Calculated properties

DFT-HSE06 predicts that Ag5I4Br (space group #71) has a computed minimum direct band gap of 2.09 eV. DFT-HSE06 gives LiThON (space group Pnma) a computed minimum direct band gap of 4.45 eV. HSEsol gives SrMg2As2 (space group I4/mmm) a computed minimum direct band gap of 1.67 eV, a D_calc of 4.00 g cm⁻³ and an E_compound − E_competing phases of 132 meV/atom. r2SCANh gives RbInH2 (space group Cmcm) a computed minimum direct band gap of 1.64 eV and a D_calc of 3.54 g cm⁻³. DFT-HSE06 predicts that Cs2BeMn2Se4 (space group P42/nnm) has a computed minimum direct band gap of 3.49 eV. DFT-HSE06 gives PtSiS (space group #198) a computed minimum direct band gap of 2.21 eV. DFT-HSE06 predicts that AgNO2 (space group #44) has a computed minimum direct band gap of 3.14 eV. DFT-HSE06 gives Tl3TaSe4 (space group #217) a computed minimum direct band gap of 2.97 eV, a D_calc of 7.14 g cm⁻³ and an E_compound − E_competing phases of -61 meV/atom. DFT-HSE06 gives K2InAlSe4 (space group #82) a computed minimum direct band gap of 2.89 eV. DFT-HSE06 predicts that cubic K2SiF6 has a computed minimum direct band gap of 9.93 eV. Experiment gives it an optical gap of 9.6 eV (powder, 7.3 K, exciton peak in synchrotron VUV luminescence excitation spectrum). DFT-HSE06 gives LiLaSiO4 (space group I-4) a computed minimum direct band gap of 6.85 eV, a D_calc of 4.58 g cm⁻³ and an E_compound − E_competing phases of 41 meV/atom. DFT-HSE06 predicts that Ag3F8 (space group #2) has a computed minimum direct band gap of 2.53 eV and a D_calc of 4.31 g cm⁻³. DFT-HSE06 predicts that Cs2WO4 (space group Fd-3m) has a computed minimum direct band gap of 5.36 eV. r2SCAN+U gives RuV(BO3)2 (space group #148) a computed minimum direct band gap of 0.47 eV. DFT-HSE06 gives Na4SrSI4 (space group #129) a computed minimum direct band gap of 3.95 eV. r2SCAN+rVV10 gives NaFeSe2 (space group #33) a computed minimum direct band gap of 0.98 eV. DFT-HSE06 gives NaClF2 (space group #152) a computed minimum direct band gap of 4.51 eV. DFT-HSE06 predicts that CsRbH2 (space group #166) has a computed minimum direct band gap of 3.46 eV. DFT-r2SCAN gives TlAsTeO6 (space group #149) a computed minimum direct band gap of 2.76 eV. DFT-HSE06 predicts that CsScS2 (space group #122) has a computed minimum direct band gap of 3.97 eV. r2SCAN+rVV10 predicts that CsTaO2Cl2 (space group #189) has a computed minimum direct band gap of 3.46 eV. r2SCAN+U gives Li2MnVF6 (space group R3) a computed minimum direct band gap of 2.90 eV. DFT-HSE06 predicts that Cs2H17 (space group #25) has a computed minimum direct band gap of 3.47 eV. DFT-HSE06 gives CsLa2I5 (space group I4/mcm) a computed minimum direct band gap of 0.83 eV. DFT-HSE06 gives Tl3PaS4 (space group #217) a computed minimum direct band gap of 1.77 eV. DFT-HSE06 predicts that Si2B2O7 (space group C2) has a computed minimum direct band gap of 8.45 eV. DFT-HSE06 gives KInCr2O8 (space group #148) a computed minimum direct band gap of 4.11 eV. DFT-PBE gives spinel CdCr2Se4 (space group Fd-3m) a computed minimum direct band gap of 0.49 eV. As measured, it has a band gap of 1.3 eV (spinel, 298 K, approximate). DFT-HSE06 gives Tl2Te3 (space group C2/c) a computed minimum direct band gap of 1.19 eV. Experiment gives Tl2Te3 (C2/c) a band gap of 0.7 eV (single crystal, conductivity and Hall effect). DFT-HSE06 gives LiN3 (space group #166) a computed minimum direct band gap of 5.55 eV. DFT-HSE06 predicts that α-RbAlF4 (space group P4/mbm) has a computed minimum direct band gap of 9.48 eV and a D_calc of 3.70 g cm⁻³. r2SCAN+U predicts that Co3O2(BO3) (space group #10) has a computed minimum direct band gap of 1.75 eV.